tiemannite (HgSe); GGA-PBEsol; a-axis lattice constant: 6.146 Å; calculated density: 7.999 g cm⁻³; average nearest-neighbor distance: 2.661 Å; mean bond length at the Se site for 4-fold coordination: 2.661 Å; vs experimental value: a = 6.08 Å, density 8.26 g/cm³ (tiemannite, given as specific gravity of mineral)
YPtBi (space group F-43m), Ni substituting for Pt, 1 in 8; r²SCAN; a-axis lattice constant: 6.679 Å; doped-site bond distance d_avg, averaged over the 8 nearest neighbours: 2.844 Å; ΔV/V (per-atom volumes): -1.192 %
Ta2V3Mn (space group R-3m); GGA-PBEsol; a-axis lattice constant: 4.971 Å; lattice parameter c: 11.90 Å
BN (space group P-6m2); rev-vdW-DF2; a-axis lattice constant: 2.512 Å; lattice parameter c: 6.521 Å; calculated density: 2.312 g cm⁻³; average nearest-neighbor distance: 1.450 Å; average layer spacing d_avg: 3.260 Å; vs experimental value: a = 2.504, c = 6.674 Å (α-BN, graphite type); BN (phase not stated): density 2.27 g/cm³ (ceramic)
Si3C2Ge (space group Imm2, orthorhombic); GGA-PBEsol; a-axis lattice constant: 3.205 Å; b-axis lattice constant: 10.13 Å; lattice parameter c: 4.817 Å; calculated density: 3.841 g cm⁻³; average nearest-neighbor distance: 1.984 Å; closest atom–atom distance: 1.911 Å
hcp Mg (space group P63/mmc); GGA-PBEsol (remark: doubtful: the k-mesh, or the interpolation on it, may be too coarse); a-axis lattice constant: 3.189 Å; lattice parameter c: 5.108 Å; vs experimental value: a = 3.21, c = 5.21 Å (hcp, 298 K)
RuNi3Si8 (space group Cmmm); GGA-PBE; a-axis lattice constant: 7.814 Å; b-axis lattice constant: 10.96 Å; lattice parameter c: 3.880 Å
CuO (space group P42/mmc, tetragonal), N(O) center, 6.25% N doping; GGA-PBE; a-axis lattice constant: 2.944 Å; lattice parameter c: 5.150 Å; doped-site bond distance d_avg, averaged over the 4 nearest neighbours: 1.913 Å; ΔV/V (per-atom volumes): -0.478 %
Fe2Co2PtNi3 (space group P4mm, tetragonal); GGA-PBE; a-axis lattice constant: 3.629 Å; lattice parameter c: 7.173 Å
Rb4HCl3 (space group P4/mmm), F substituting for Cl (site 1 of 2), 1 in 12; GGA-PBEsol; a-axis lattice constant: 4.534 Å; lattice parameter c: 12.70 Å; doped-site bond distance d_avg, averaged over the 6 nearest neighbours: 3.007 Å; ΔV/V (per-atom volumes): -2.792 %
Hf2TeSe3 (space group P-3m1, trigonal); PBE+D3(BJ); a-axis lattice constant: 7.505 Å; lattice parameter c: 6.272 Å; calculated density: 7.832 g cm⁻³; average nearest-neighbor distance: 2.705 Å; average layer spacing d_avg: 6.272 Å
HfFe2 (space group Fd-3m, cubic), Zr(Hf) center, 12.5% Zr doping; GGA-PBEsol; a-axis lattice constant: 6.892 Å; doped-site bond distance d_avg, averaged over the 16 nearest neighbours: 2.896 Å; ΔV/V (per-atom volumes): 0.253 %